Q: What does HSE06 hybrid DFT give for the (110) facet of Sc-Pd-Au compound Sc$_2$PdAu (space group P4/mmm, no. 123) (9.4 Å thick film) (remark: doubtful)?
A: The density of states within about 0.2 eV of the Fermi level is 0.600 states/eV per atom.

Q: What does LDA (VWN) give for the (110) surface of ZrPd2In (space group P4/mmm) (9.6 Å film)?
A: The density of states within about 0.2 eV of the Fermi level is 0.689 states/eV per atom.

Task: estimate the r2SCAN+D4 result for a N dopant on an O site (site 3 of 3) in calcium zinc oxide Ca$_3$ZnO$_4$ (space group Pmn2$_1$, no. 31) (1/16 substitution).
Answer: computed widest gap near the Fermi level 1.380 eV and computed gap between filled and empty levels 1.162 eV

Task: estimate the r2SCAN meta-GGA result for HfZr5N5 (space group C2/m).
Answer: lattice constant a 10.26 Å, lattice constant b 4.589 Å, lattice constant c 6.456 Å, density 8.129 g/cm³, mean distance to the nearest neighbour 2.247 Å and β of the conventional cell 108.6 °

Q: What does HSE06 hybrid DFT give for an Ir dopant on a Si site in magnesium orthosilicate (space group Fd$\bar{3}$m, no. 227) (1/4 substitution) (remark: doubtful: it includes the strain energy of another functional's geometry)?
A: The substitution energy is 9.8 eV.

Task: estimate the MACE-MPA-0 (machine-learned potential) result for Cu2NiAsS4 (space group I-42m).
Answer: shear modulus (Hill average) 17.64 GPa, Young's modulus (Hill average) 48.22 GPa, elastic constant C11 77.69 GPa, elastic constant C12 53.90 GPa, elastic constant C13 51.34 GPa and elastic constant C33 76.17 GPa

Task: estimate the DFT (PBEsol) result for the manganese aluminum silicide Mn$_2$AlSi (space group I4/mmm, no. 139) (remark: without LO-TO splitting).
Answer: highest zone-center phonon frequency 394 cm⁻¹

Q: What does HISS give for the Hf$_4$AlC$_2$Se (11$\bar{2}$0) surface (space group P$\bar{6}$m2, no. 187) (6.6 Å thick film)?
A: The density of states within about 0.2 eV of the Fermi level is 0.381 states/eV per atom.

Task: estimate the HSE06+D3(BJ) result for a neutral Zr-on-Hf antisite (site 2 of 4) in Hf4ZrSSe9 (space group P3m1) (45-atom cell, from the pure elements) (remark: doubtful: it includes the strain energy of another functional's geometry).
Answer: formation energy 0.0 eV

Q: What does vdW-DF-cx give for neutral W on the Ta site in tantalum tungsten carbide Ta$_2$W$_3$C$_5$ (space group P$\bar{6}$m2, no. 187) (supercell size: 40 atoms, reference: pure elements) (remark: doubtful: it includes the strain energy of another functional's geometry)?
A: The formation energy is 0.0 eV.

Q: What does r2SCAN meta-GGA give for a (110) slab of Pt-Pd compound Pt$_3$Pd$_2$ (~8 Å thick ({100} of the parent cubic lattice), outermost Pd replaced by Cu)?
A: The density of states within about 0.2 eV of the Fermi level is 1.452 states/eV per atom.

Task: estimate the rVV10 result for ordered Hf$_{0.75}$Ti$_{0.25}$SSe (space group Pm, no. 6) (remark: doubtful: the gap is so narrow that the bands may be inverted).
Answer: hole mass (harmonic mean over directions) 0.758 m_e

Task: estimate the r2SCAN meta-GGA result for diiron silicide (space group P4/mmm, no. 123).
Answer: net magnetic moment 0.9 μB per atom

Q: What does HSE06 hybrid DFT give for the (101) facet of Sc-Mo-Al compound ScMo$_2$Al$_4$ (space group I4/mmm, no. 139) (16.5 Å thick film)?
A: The work function is 4.6 eV.

Q: What does SCAN+rVV10 give for IrBiSb (space group P21/c) (remark: doubtful: it includes the strain energy of another functional's geometry)?
A: The formation energy is -0.3 eV per atom.

Q: What does r2SCAN+SOC give for the LaIr$_2$GeSi (100) surface (space group I4mm, no. 107) (16.5 Å thick film) (remark: doubtful: it includes the strain energy of another functional's geometry)?
A: The surface energy is 1.6 J/m².

Q: What does r2SCAN meta-GGA give for neutral Ga on the Zn site (8-fold site) in Ca-Zn-In-Ga compound Ca$_2$Zn$_3$InGa$_4$ (space group P$\bar{4}$m2, no. 115) (calculated in a cell of 30 atoms)?
A: The density of states within about 0.4 eV of the Fermi level is 0.270 states/eV per atom.

Q: What does rev-vdW-DF2 give for the (100) facet of Mg-Pt-In compound MgPtIn (space group I4mm, no. 107) (5.2 Å thick film)?
A: The density of states within about 0.2 eV of the Fermi level is 0.406 states/eV per atom.

Q: What does r2SCAN meta-GGA give for the potassium cadmium tin phosphide K$_2$Cd$_3$SnP$_4$ (space group Cm, no. 8)?
A: The lattice constant a is 17.77 Å, the lattice constant b is 4.313 Å, the lattice constant c is 7.498 Å, the density is 4.194 g/cm³, the mean distance to the nearest neighbour is 2.699 Å and the β of the conventional cell is 114.9 °.

Q: What does mBEEF give for a (110) slab of Ti-Mo-Al compound Ti$_2$MoAl (ca. 14 Å thick, outermost titanium exchanged for niobium)?
A: The work function is 4.9 eV.

Task: estimate the r2SCAN meta-GGA result for the (010) facet of magnesium zinc sulfide MgZn$_2$S$_3$ (space group Imm2, no. 44) (5.8 Å thick film).
Answer: ionization potential 6.6 eV

Q: What does SCAN+rVV10 give for the (001) surface of CsNaMgO2 (space group C2/c) (9.7 Å film)?
A: The electron affinity is 1.3 eV.

Q: What does HSE06 hybrid DFT give for N substituting for S (site 2 of 5) in CdZn7S5Se3 (space group P3m1) (1 in 15)?
A: The computed widest gap near the Fermi level is 2.451 eV and the computed gap between filled and empty levels is 0.000 eV.

Q: What does MACE-MPA-0 (machine-learned potential) give for the Ag-Cu-Ni-Sn compound AgCuNiSn (space group P2$_1$/m, no. 11)?
A: The bulk modulus is 100 GPa.

Q: What does DFT (PBEsol) give for the (11-20) surface of Nb4AuSiC2 (space group P-6m2) (4.8 Å film)?
A: The work function is 4.1 eV.

Q: What does SevenNet-l3i5 (machine-learned potential) give for the magnesium ruthenium rhodium silicide MgRuRhSi (space group F$\bar{4}$3m, no. 216)?
A: The volume is 14 Å³ per atom.

Task: estimate the optB86b-vdW result for Pt substituting for Ir in IrNi2 (space group I4/mmm) (5.88% Pt).
Answer: density of states within about 0.4 eV of the Fermi level 1.690 states/eV per atom

Q: What does vdW-DF3-opt2 give for the neutral Ti vacancy in Ti-W compound TiW$_6$ (space group R$\bar{3}$m, no. 166) (calculated in a cell of 28 atoms)?
A: The density of states within about 0.4 eV of the Fermi level is 0.576 states/eV per atom.

Q: What does HSE06 hybrid DFT give for the (001) facet of copper iridium sulfide CuIrS$_2$ (space group C2/m, no. 12) (12.2 Å thick film)?
A: The mean distance to the nearest neighbour is 2.250 Å, the distance between the film's outermost nuclei is 10.37 Å and the shortest distance between two atoms is 2.180 Å.

Q: What does HSE06 hybrid DFT give for Ca2GaAl2 (space group C2/m)?
A: The computed band gap is 0.0 eV.

Q: What does HISS give for Heusler Co$_2$FeSi?
A: The density of states within about 0.4 eV of the Fermi level is 0.107 states/eV per atom, the spin polarisation near the Fermi level is 99.33 % and the largest spin moment on one atom is 3.373 μB.
In the lab, it shows an ordered moment of 2.6 μB (L2_1 full Heusler, for Fe, 300 K, XMCD at L2).

Task: estimate the DFT (PBEsol) result for the (100) facet of Fe-Pt-Ni compound Fe$_2$PtNi (space group I$\bar{4}$m2, no. 119) (7.3 Å thick film).
Answer: mean distance to the nearest neighbour 2.461 Å, distance between the film's outermost nuclei 5.459 Å and shortest distance between two atoms 2.415 Å